DFT results

compound	symmetry	system	functional	result	expt.
CaMg2Ni9	R-3m	-	DFT (PBE)	ΔE_f -0.17 eV per atom	-
CaAgAs	P63/mmc	+2% uniaxial strain along [11-20]	DFT (r2SCAN)	mean atomic volume 22.6 Å^3/atom	unstrained CaAgAs (P-62m): volume 21.32 Å³/atom (diffraction)